Computed values

In5Sb4Bi [R3m], uniaxially strained by +0.75% along [0001]
functional: PET-OMAD-S+D3(BJ) (machine-learned potential)
average volume per atom: 34.1 Å³/atom

GaAlO3 [R32], R32-ordered, unlike-pair fraction 29%
functional: HSE06@PBE
computed energy gap: 5.78 eV
measured: GaAlO3 (alloy, R-3c): band gap 6.45 eV (film, XPS energy-loss onset)

Ni8In3Bi [P-6m2], at a pressure of 3 GPa
functional: DFT (PBE)
electronic density of states near the Fermi level (within about 0.4 eV): 0.722 states/eV per atom

WMoSe4 [P-6m2], +2% biaxial strain in the (0001) plane, other dimensions held
functional: HSE06@PBE
computed energy gap: 1.21 eV
measured: Mo0.5W0.5Se2 (monolayer, P63/mmc): optical gap 1.57 eV (monolayer, 300 K, photoluminescence)

In5N2As3 [R3m], +1.6% uniaxial strain along [0001]
functional: r2SCAN meta-GGA
lattice constant a: 3.968 angstrom
c: 50.75 angstrom
ρ_calc: 5.951 g/cm3
mean nearest-neighbour (NN) spacing: 2.368 angstrom
minimum distance from In to its nearest neighbors: 2.170 angstrom
d_max from In to its first coordination shell: 2.679 angstrom

NiAs-type manganese antimonide [P63/mmc]
functional: SevenNet-0 (machine-learned potential)
average volume per atom: 20.3 Å³/atom
measured: volume 21.57 Å³/atom (diffraction)

In2PbGeI2, 2D sheet
functional: DFT (PBEsol)
electronic density of states near the Fermi level (within about 0.2 eV): 0.510 states/eV per atom

zirconium nitride fluoride (ZrNF) [P-43m]
functional: DFT (PBEsol)
ρ_calc: 5.894 g/cm3
mean nearest-neighbour (NN) spacing: 2.173 angstrom
lattice constant a: 5.193 angstrom

spinel ZnGa2O4 [Fd-3m]
functional: MACE-MPA-0 (machine-learned potential)
average volume per atom: 10.8 Å³/atom

RuGe [Pm-3m], uniaxial ε_[001] = +2.4%, ε_⊥ = 0
functional: DFT (PBEsol)
lowest optical phonon frequency at Γ (imaginary shown as negative): 157.1 cm⁻¹

ordered Hf0.8Ti0.2N [C2/m]
functional: PET-OMAD-S (machine-learned potential)
lowest optical phonon frequency at Γ (imaginary shown as negative): 107.2 cm⁻¹

InAl2NP2 [P3m1]
functional: revPBE+D3(BJ)
lowest optical phonon frequency at Γ (imaginary shown as negative): 54.37 cm⁻¹

chalcopyrite cadmium silicon arsenide, (001) plane strained biaxially by +4.5%
functional: r2SCAN meta-GGA
energy relative to the unstrained structure: 23.36 meV per atom
mean in-plane stress (negative in compression): 3.299 GPa

AlB3N3As [Pmm2]
functional: PBE+D3(BJ)
effective mass of electrons: 0.55 m_0

AlB2N3 [Cmc21], at 16 GPa
functional: AM05
computed energy gap: 4.13 eV

GePb3C3Sn [Pmm2], uniaxially strained by -2.25% along [100]
functional: DFT (PBEsol)
average volume per atom: 20.3 Å³/atom